Calculated properties

Task: estimate the GGA-PBE result for the point defect N_S (site 1 of 4) in monoclinic HgMg4ZnS4Se2 (Cm, no. 8) (1 in every 8 substituted).
Answer: substitution energy 3.63 eV

Q: What does GGA-PBE give for the (100) surface plane of orthorhombic MoRuAl4 intermetallic (Cmmm, no. 65) (thickness t = 4.5 Å)?
A: The surface energy is 1.61 J/m².

Q: What does GGA-PBE give for the (110) surface plane of tetragonal Mg4Ag5Cd intermetallic (P4/mmm, no. 123) (thickness t = 4.8 Å)?
A: The surface energy is 0.73 J/m².

Q: What does SCAN give for tetragonal tin silicide SnSi2(100) surface (I-4m2, no. 119) (4.1 Å layer with hydrogen surface passivation) (remark: doubtful: it includes the strain energy of another functional's geometry)?
A: The surface energy relative to the bulk and H2 molecules is 0.205 J/m².

Q: What does r²SCAN+rVV10 give for rhombohedral GeSb2Te4 (R3m, no. 160)?
A: The calculated smallest direct gap is 0.218 eV.

Task: estimate the GGA-PBEsol result for a neutral As-on-P antisite in Ga4As3P (P-43m) (32-atom cell).
Answer: calculated widest gap near the Fermi level 0.715 eV and calculated gap between filled and empty levels 0.715 eV
When Ga4As3P (alloy, F-43m) is measured, the band gap is 1.72 eV (film, photoluminescence).

Q: What does MACE-MPA-0 (machine-learned potential) give for monoclinic Al5InP3As3(010) surface (Cm, no. 8) (thickness t = 12.0 Å)?
A: The surface energy is 0.64 J/m².

Task: estimate the LDA result for Na3LiCl4 (Pm-3m).
Answer: volume 19.4 Å³ per atom